When trigonal GeSb4Te7 is calculated with r2SCAN+rVV10, the mean atomic volume is 32 A^3/atom.

We ran PBE+D3(BJ) on cubic SbK3 (space group Fm-3m, No. 225) and found that its mean atomic volume is 36 A^3/atom. Measurements on it find a volume of 38.29 Å³/atom (diffraction).

When GeSn5N8 (space group F-43m, No. 216) is calculated with PBEsol, the mean atomic volume is 13 A^3/atom.

When HfZrC2 (space group R-3m, No. 166) is calculated with SevenNet-l3i5 (machine-learned potential), the mean atomic volume is 13 A^3/atom.

When B2 CuZr (+1% biaxial strain parallel to (111)) is calculated with PBEsol, the mean atomic volume is 17 A^3/atom.

When MnP-type FeP (space group Pnma, No. 62) is calculated with r2SCAN, the mean atomic volume is 11 A^3/atom. Experiment gives it a volume of 11.80 Å³/atom (diffraction).

We ran PBE on Sr2TiBiO6 (space group P4/mmm, No. 123) and found that its mean atomic volume is 15 A^3/atom.

We ran MACE-MPA-0+D3(BJ) (machine-learned potential) on InGaSSe (space group P3m1) and found that its mean atomic volume is 26 A^3/atom.

When In3Al2P5 (space group I-4m2, No. 119) (+1% biaxial strain parallel to (001)) is calculated with GFN1-xTB (tight binding), the mean atomic volume is 25 A^3/atom.

When Fe (space group Fm-3m, No. 225) is calculated with PBE (remark: doubtful), the mean atomic volume is 10 A^3/atom. Experiment gives Fe (Fm-3m) a volume of 11.58 Å³/atom (diffraction).

When Ta2MoN3 (space group P3, No. 143) is calculated with r2SCAN, the mean atomic volume is 11 A^3/atom.

We ran PBE on Li2TaNbO6 (space group R3, No. 146) (+3.6% biaxial strain parallel to (0001)) and found that its mean atomic volume is 11 A^3/atom.

When MgZnSe2 (space group P3m1, No. 156) is calculated with PBE, the mean atomic volume is 25 A^3/atom.

When K2NiF4-type Ca2GeO4 (space group I4/mmm, No. 139) (under an applied pressure of 10 GPa) is calculated with r2SCAN, the mean atomic volume is 11 A^3/atom. As measured, Ca2GeO4 (Pnma) at ambient pressure has a volume of 14.46 Å³/atom (295 K, diffraction).

When BaSrTi2O6 (space group Imm2, No. 44) is calculated with PBEsol, the mean atomic volume is 12 A^3/atom.

We ran r2SCAN on PtGa4 (space group Ccce, No. 68) (remark: doubtful: this method may have relaxed the cell to another structure than the given one) and found that its mean atomic volume is 18 A^3/atom.